First-principles data

intermetallic In5Pb (Cmmm, No. 65) by DFT (r2SCAN) => theoretical bandgap 0.0 eV
Zn2SnO4 (P4122) by r2SCAN+rVV10 => E_form -1.8 eV atom⁻¹
platinum iridium selenide Pt15IrSe16 (Fmmm, No. 69) by DFT (r2SCAN) => net magnetization 0.0 μB per atom
HfTi2Mn (F-43m) by DFT (r2SCAN) => E_form 0.0 eV atom⁻¹
zinc manganese fluoride ZnMn2F6 (P42/mnm, No. 136) by r2SCAN+U => theoretical bandgap 3.4 eV
cubic LaAlO3 by hybrid DFT (HSE06) (remark: without LO-TO splitting) => ω_max(Γ) 671 cm^-1
zirconium zinc oxide Zr4Zn2O (C2/m, No. 12), (31-1) facet by DFT (r2SCAN) => r²SCAN adsorption energy E_ads of molecularly adsorbed H2 -0.46 eV
Hf16O31(CO) (P1, No. 1), spin-paired calculation by DFT (r2SCAN) => average volume per atom 11 Å³/atom
lithium lanthanum gold germanide LiLaAuGe2 (I-4m2, No. 119) by DFT (r2SCAN) => average volume per atom 20 Å³/atom
copper magnesium oxide Cu23MgO24 (P-1, No. 2) by r2SCAN+U => E_form -0.9 eV atom⁻¹
rubidium gold antimonide Rb3Au3Sb2 (R-3m, No. 166) by r2SCAN+rVV10 => average volume per atom 32 Å³/atom; vs measured: volume = 32.49 Å³/atom (diffraction)
manganese iron sulfide Mn3FeS6 (R-3, No. 148) by hybrid DFT (HSE06) => theoretical bandgap 0.0 eV